formula	symmetry	system	lab value	functional	remark	result
bismuth oxytelluride	I4/mmm, no. 139	+3% uniaxial strain along [001]	-	r²SCAN	-	density of states within about 0.2 eV of the Fermi energy 0.054 states/eV per atom; E_strain 4.938 meV/atom; applied uniaxial stress (σ > 0 for tension) 2.538 GPa
Cd3S2Se	Immm, no. 71	-	-	LDA	-	density of states within about 0.2 eV of the Fermi energy 0.226 states/eV per atom
AsTaY	I4/mmm, no. 139	+1.5% biaxial strain in the (001) plane	-	optB88-vdW	-	density of states within about 0.2 eV of the Fermi energy 0.660 states/eV per atom; E_strain 7.001 meV/atom; mean in-plane stress σ∥ (positive = tensile) 3.560 GPa
AsC2Hf4Sb	P-6m2, no. 187	-	-	HSE06	-	density of states within about 0.2 eV of the Fermi energy 0.428 states/eV per atom
GeIrSiTi	P4mm, no. 99	-	-	SG4	-	density of states within about 0.2 eV of the Fermi energy 0.563 states/eV per atom; average Fermi velocity 3.694 10⁵ m/s
P2SiTa	Amm2, no. 38	-	-	HSE06	-	density of states within about 0.2 eV of the Fermi energy 0.302 states/eV per atom; average Fermi velocity 5.357 10⁵ m/s
CuNb2	I4/mcm, no. 140	-	-	optB88-vdW	-	density of states within about 0.2 eV of the Fermi energy 0.969 states/eV per atom
AuNTi3	P63/mmc, no. 194	-	-	MS2	-	density of states within about 0.2 eV of the Fermi energy 0.791 states/eV per atom
Mg2Si2Y	P4/mmm, no. 123	+1.6% biaxial strain in the (001) plane, other dimensions held	-	HSEsol	-	density of states within about 0.2 eV of the Fermi energy 0.260 states/eV per atom; E_strain 5.736 meV/atom; mean in-plane stress σ∥ (positive = tensile) 2.837 GPa
white tin (tin)	-	+1% biaxial strain in the (110) plane	-	PBEsol	-	density of states within about 0.2 eV of the Fermi energy 0.476 states/eV per atom; average Fermi velocity 12.59 10⁵ m/s; intraband plasma frequency ωp (isotropic average) 8.993 eV; ρ × λ (directional average) 8.469 10⁻¹⁶ Ω m²; E_strain 1.655 meV/atom; mean in-plane stress σ∥ (positive = tensile) 0.984 GPa
ordered Sn0.25Si0.25Ge0.5	P3m1, no. 156	+3% biaxial strain in the (0001) plane	-	r²SCAN	doubtful: the k-mesh, or the interpolation on it, may be too coarse	density of states within about 0.2 eV of the Fermi energy 0.046 states/eV per atom
In3N2	R-3m	-	-	HSE06+D3(BJ)	-	density of states within about 0.2 eV of the Fermi energy 0.097 states/eV per atom; G_Hill 69.82 GPa; Young's modulus E in the Hill approximation 178.2 GPa; elastic stiffness c11 245.1 GPa; elastic stiffness c12 84.37 GPa; elastic stiffness c13 67.63 GPa
L21 InMnPd2	-	at 2.5 GPa	InMnPd2 (Fm-3m) at ambient pressure: ordered moment = 4.3 μB (powder, for Mn, neutron diffraction)	HSE06	-	density of states within about 0.2 eV of the Fermi energy 0.335 states/eV per atom; spin polarization P close to the Fermi level -12.81 %; largest on-site spin moment 4.508 μB
Mg7Sn	P-6m2	-	-	r²SCAN	doubtful: the k-mesh, or the interpolation on it, may be too coarse	density of states within about 0.2 eV of the Fermi energy 0.455 states/eV per atom
CuGaNiSr	R3m, no. 160	-	-	LDA (VWN)	-	density of states within about 0.2 eV of the Fermi energy 0.542 states/eV per atom; average Fermi velocity 5.512 10⁵ m/s
BaNi2Cu3	P6/mmm	-	-	r2SCAN+SOC	-	density of states within about 0.2 eV of the Fermi energy 0.429 states/eV per atom
BaGaHgPd	R3m, no. 160	-	-	r²SCAN	-	density of states within about 0.2 eV of the Fermi energy 0.526 states/eV per atom; average Fermi velocity 5.464 10⁵ m/s
α-Ti	P63/mmc	+1.5% biaxial strain in the (10-10) plane, other dimensions held	-	HSE06	-	density of states within about 0.2 eV of the Fermi energy 0.569 states/eV per atom; average Fermi velocity 4.176 10⁵ m/s
dihafnium silicide	I4/mcm, no. 140	-2% uniaxial strain along [110]	-	PBEsol	-	density of states within about 0.2 eV of the Fermi energy 0.433 states/eV per atom; E_strain 5.533 meV/atom; applied uniaxial stress (σ > 0 for tension) -4.857 GPa
2H-niobium disulfide	-	+3% uniaxial strain along [11-20]	-	HSE06+D3(BJ)	-	density of states within about 0.2 eV of the Fermi energy 0.709 states/eV per atom; E_strain 8.862 meV/atom; applied uniaxial stress (σ > 0 for tension) 4.834 GPa
Ag2AlSr	R-3m, no. 166	-	-	HSE06	-	density of states within about 0.2 eV of the Fermi energy 0.422 states/eV per atom; average Fermi velocity 8.208 10⁵ m/s
CdSc2Si2	P4/mbm, no. 127	-	-	WC	-	density of states within about 0.2 eV of the Fermi energy 0.347 states/eV per atom
ordered PbGe0.5Sn0.5	P3m1, no. 156	-1.6% biaxial strain in the (0001) plane	-	PBEsol	-	density of states within about 0.2 eV of the Fermi energy 0.189 states/eV per atom; mean in-plane stress σ∥ (positive = tensile) -1.272 GPa
Al3PtTiW	Amm2, no. 38	-3% uniaxial strain along [010], other dimensions held	-	HSE06	-	density of states within about 0.2 eV of the Fermi energy 0.187 states/eV per atom; E_strain 11.35 meV/atom; applied uniaxial stress (σ > 0 for tension) -8.473 GPa